First-principles data

1. trigonal Al2Ta3HfC2 (P3m1): r2SCAN atomic volume 14.7 A^3/atom
2. monoclinic Zr2Cu (C2/m): PBEsol atomic volume 18.8 A^3/atom [observed: Zr2Cu (I4/mmm): volume = 19.33 Å³/atom (diffraction)]
3. tetragonal NiZr2 (I4/mcm), at 4 GPa: EAM (force field) atomic volume 17.2 A^3/atom [observed: NiZr2 (I4/mcm) at ambient pressure: volume = 18.47 Å³/atom (diffraction)]
4. Al4TeSe2S (P3m1): PBE+D4 incompressibility 33 GPa
5. trigonal In4Se3S (P3m1): SevenNet-0+D3(BJ) (machine-learned potential) formation energy from the elements -0.52 eV/atom
6. orthorhombic AlBSb2 (Pmma), at 1.5 GPa: rev-vdW-DF2 distance from Sb to its farthest first-shell neighbor 2.342 Å, relative volume change -16.92 %
7. monoclinic H4SnN2F2 (C2/m), applied [001]–[010] shear of +0.75%: LDA electron effective mass 0.39 m_e
8. Ni4HgGe (P-6m2): WC density of electronic states g(E) within roughly 0.2 eV on either side of the Fermi level 0.696 states/eV per atom
9. ZrN (P63/mmc): LDA (remark: doubtful) mean Fermi speed 4.791 10⁵ m/s
10. cubic Mn3GeC (Pm-3m): revTPSS density of electronic states g(E) within roughly 0.2 eV on either side of the Fermi level 0.679 states/eV per atom, spin polarisation near the Fermi level -34.08 %, largest local spin magnetic moment μ_spin 1.013 Bohr magnetons
11. tetragonal SnAlMn (P4/nmm): SevenNet-l3i5 (machine-learned potential) Voigt–Reuss–Hill shear modulus 41.06 GPa, polycrystalline Young's modulus (Hill) 101.9 GPa, single-crystal elastic constant C11 134.5 GPa, single-crystal elastic constant C12 20.21 GPa, single-crystal elastic constant C13 30.42 GPa, single-crystal elastic constant C33 161.2 GPa
12. orthorhombic Mn2Nb2TaSc (Imm2): r2SCAN density of electronic states g(E) within roughly 0.2 eV on either side of the Fermi level 0.648 states/eV per atom
13. orthorhombic Sn2GeSiO8 (Imm2): HSE06@PBE calculated smallest direct gap 3.152 eV
14. Ba2TiSnO6 (P4/mmm): rVV10 density ρ 6.418 g/cm³, mean nearest-neighbor separation 2.192 Å, lattice parameter along the a axis 4.118 Å, c 8.196 Å, ⟨d_NN⟩ (Ba site, 8-fold coordination) 2.886 Å
15. orthorhombic Sn3Cu6Ag6Sb (Pmm2): MACE-MPA-0 (machine-learned potential) incompressibility 77 GPa
16. cubic WNiPb2O6 (Fm-3m), uniaxial [001] strain of -2%: PBEsol atomic volume 12.2 A^3/atom
17. trigonal ZnMg2O3 (P-3m1), uniaxial [0001] strain of -1%: PBEsol atomic volume 9.4 A^3/atom
18. hcp La (P63/mmc), started as hcp: r2SCAN incompressibility 25 GPa [observed: La (hexagonal, P63/mmc): bulk modulus = 28 GPa]
19. trigonal Zn5CdO6 (P3m1): PBE (remark: doubtful: the gap is so narrow that the bands may be inverted) electron effective mass 0.08 m_e
20. tetragonal Al2PAs (P-4m2): PBEsol calculated smallest direct gap 1.335 eV
21. Hf3Al3C5 (P63/mmc), +1% biaxial strain in the (0001) plane: rSCAN density of electronic states g(E) within roughly 0.4 eV on either side of the Fermi level 0.078 states/eV per atom
22. orthorhombic NbPb2ScO6 (Amm2): MACE-MPA-0 (machine-learned potential) wavenumber of the lowest-lying optical phonon at the Brillouin zone centre (negative if imaginary) 42.48 cm⁻¹
23. cubic ZrS2 (Fm-3m): GFN1-xTB (tight binding) density of electronic states g(E) within roughly 0.2 eV on either side of the Fermi level 0.646 states/eV per atom, mean Fermi speed 1.246 10⁵ m/s, Voigt–Reuss–Hill shear modulus 29.05 GPa, polycrystalline Young's modulus (Hill) 77.74 GPa, single-crystal elastic constant C11 149.1 GPa, single-crystal elastic constant C12 45.38 GPa
24. trigonal NaCs2I3 (P-3m1): PBEsol (remark: without LO-TO splitting) highest optical phonon frequency at Γ 129 cm⁻¹
25. cubic Fe4NiCo3 (Im-3m), uniaxial [001] strain of -4.5%: PBE atomic volume 11.4 A^3/atom
26. tetragonal NbLi2Se2 (P-4m2), P-4m2 configuration, 33% heteroatomic pairs: SevenNet-0 (machine-learned potential) (remark: doubtful: it relaxed to a cell whose proportions differ from the given one's by over 8%) atomic volume 21.1 A^3/atom
27. tetragonal MnSrSi2 (I4/mmm), at 8 GPa: SCAN (remark: doubtful) density of electronic states g(E) within roughly 0.2 eV on either side of the Fermi level 0.592 states/eV per atom
28. trigonal Au3RbO2 (P-3m1): MACE-MPA-0 (machine-learned potential) wavenumber of the lowest-lying optical phonon at the Brillouin zone centre (negative if imaginary) 36.68 cm⁻¹
29. KY2CuS4 (Cmcm), +1% biaxial strain in the (001) plane, other dimensions held: PBE (remark: doubtful: the differences between the cells may be largely numerical noise or rounding) hole effective mass (harmonic mean over directions) 0.656 m_e
30. orthorhombic ZnMg5O6 (Cmmm), at 8 GPa: WC calculated bandgap 3.04 eV
31. matlockite PbFCl, (001) plane strained biaxially by +1.5%: HSE06@PBE calculated smallest direct gap 4.507 eV [observed: unstrained PbFCl (P4/nmm): optical gap = 4.59 eV (single crystal, transmission edge)]
32. monoclinic Al5CuPt2 (Pm): PBE density of electronic states g(E) within roughly 0.2 eV on either side of the Fermi level 0.282 states/eV per atom